1. BaAl4O7 (space group C2/c): r2SCAN slope of E_g versus pressure 40.8 meV/GPa, calculated dE_g/d ln V -4.39 eV, calculated change in the smallest direct energy gap per unit volumetric strain -4.37 eV, bulk modulus (K) 107 GPa
2. CdSeO3 (space group Pnma): r2SCAN slope of E_g versus pressure 38.7 meV/GPa, calculated dE_g/d ln V -3.19 eV, calculated change in the smallest direct energy gap per unit volumetric strain -3.38 eV, bulk modulus (K) 82.4 GPa
3. C₁₂H₂₆N₂O₁₀ (space group #2): r2SCAN+rVV10 slope of E_g versus pressure -36.0 meV/GPa, calculated dE_g/d ln V 0.55 eV, calculated change in the smallest direct energy gap per unit volumetric strain 0.44 eV, bulk modulus (K) 15.4 GPa
4. Sr2CrWO6 (space group I4/mmm): r2SCAN+U slope of E_g versus pressure -11.8 meV/GPa, calculated dE_g/d ln V 2.14 eV, calculated change in the smallest direct energy gap per unit volumetric strain 1.96 eV, relative change in magnetic moment per unit volumetric strain, (dM/M)/(dV/V) 0.33, bulk modulus (K) 182 GPa
5. BiSb₃Te₆ (space group #166): r2SCAN+rVV10 slope of E_g versus pressure -142 meV/GPa, calculated dE_g/d ln V 3.97 eV, calculated change in the smallest direct energy gap per unit volumetric strain 3.97 eV, bulk modulus (K) 27.9 GPa; vs experiment: BiSb3Te6 (alloy, R-3m): bulk modulus = 39 GPa (ultrasonic pulse-echo)
6. Y₂Se₃ (space group #15): r2SCAN+rVV10 slope of E_g versus pressure -67.3 meV/GPa, calculated dE_g/d ln V 3.26 eV, calculated change in the smallest direct energy gap per unit volumetric strain 3.10 eV, bulk modulus (K) 48.5 GPa
7. Cu₂InGaSe₄ (space group #82): r2SCAN slope of E_g versus pressure 55.7 meV/GPa, calculated dE_g/d ln V -3.63 eV, calculated change in the smallest direct energy gap per unit volumetric strain -3.63 eV, bulk modulus (K) 65.3 GPa
8. C₅H₇ClN₂NiO₄ (space group #33): r2SCAN+rVV10 slope of E_g versus pressure -86.6 meV/GPa, calculated dE_g/d ln V 1.89 eV, calculated change in the smallest direct energy gap per unit volumetric strain 1.85 eV, relative change in magnetic moment per unit volumetric strain, (dM/M)/(dV/V) -0.02, bulk modulus (K) 21.8 GPa
9. Tl2CdGeTe4 (space group I-42m): r2SCAN+rVV10 slope of E_g versus pressure -204 meV/GPa, calculated dE_g/d ln V 5.49 eV, calculated change in the smallest direct energy gap per unit volumetric strain 4.54 eV, bulk modulus (K) 26.9 GPa
10. C₈H₁₀O₅ (space group #4): r2SCAN+rVV10 slope of E_g versus pressure -97.2 meV/GPa, calculated dE_g/d ln V 1.59 eV, calculated change in the smallest direct energy gap per unit volumetric strain 1.07 eV, bulk modulus (K) 16.3 GPa
11. fergusonite HoNbO₄: r2SCAN (remark: 4f levels left out) slope of E_g versus pressure -4.2 meV/GPa, calculated dE_g/d ln V 0.66 eV, bulk modulus (K) 156 GPa; vs experiment: bulk modulus = 185 GPa (fergusonite, monoclinic, 300 K, high-pressure powder XRD)
12. Cu₂InAlSe₂S₂ (space group #5): r2SCAN slope of E_g versus pressure 57.1 meV/GPa, calculated dE_g/d ln V -4.15 eV, calculated change in the smallest direct energy gap per unit volumetric strain -4.15 eV, bulk modulus (K) 72.8 GPa
13. C₁₆H₁₄O₂ (space group #4): r2SCAN+rVV10 slope of E_g versus pressure -136 meV/GPa, calculated dE_g/d ln V 1.55 eV, calculated change in the smallest direct energy gap per unit volumetric strain 1.56 eV, bulk modulus (K) 11.4 GPa
14. CaBi₂S₄ (space group #166): r2SCAN+rVV10 slope of E_g versus pressure -123 meV/GPa, calculated dE_g/d ln V 4.37 eV, calculated change in the smallest direct energy gap per unit volumetric strain 4.37 eV, bulk modulus (K) 35.5 GPa
15. BaCaAg₂P₂ (space group #164): r2SCAN slope of E_g versus pressure -10.8 meV/GPa, calculated dE_g/d ln V 0.64 eV, calculated change in the smallest direct energy gap per unit volumetric strain -3.40 eV, bulk modulus (K) 59.0 GPa
16. SrTeO₄ (space group #60): r2SCAN slope of E_g versus pressure 43.7 meV/GPa, calculated dE_g/d ln V -3.61 eV, calculated change in the smallest direct energy gap per unit volumetric strain -3.51 eV, bulk modulus (K) 82.6 GPa